barium chloride fluoride (F-43m) by DD-r2SCANH with spin-orbit coupling → DD-r2SCANH minimum direct gap minus fundamental gap 0.05 eV
ZrSiSb (Cmcm) by r2SCAN → magnetic moment per atom 0.0 μB/atom
cobalt pyroborate (C2) by r2SCAN → ΔE_f -1.8 eV atom⁻¹
intermetallic NaTlSn2 (I4/mmm) by r2SCAN → magnetic moment per atom 0.0 μB/atom
Pb2VTcO6 (lead vanadium technetium oxide) (Cc) by r2SCAN+U → magnetic moment per atom 0.3 μB/atom
Hg3Te2Br2 (R32) by HSE06 → calculated lowest direct bandgap 2.77 eV [observed: Hg3Te2Br2 (I213): band gap = 2.5 eV]
CsMnPO4 (Pna21) by r2SCAN+rVV10 → density 3.90 g/cc, energy above the convex hull of competing phases -31 meV atom⁻¹, atomization energy per atom 5.17 eV atom⁻¹
Cs2ZnPdF6 (cesium zinc palladium fluoride) (Fm-3m) by r2SCAN+rVV10 → bulk modulus 81 GPa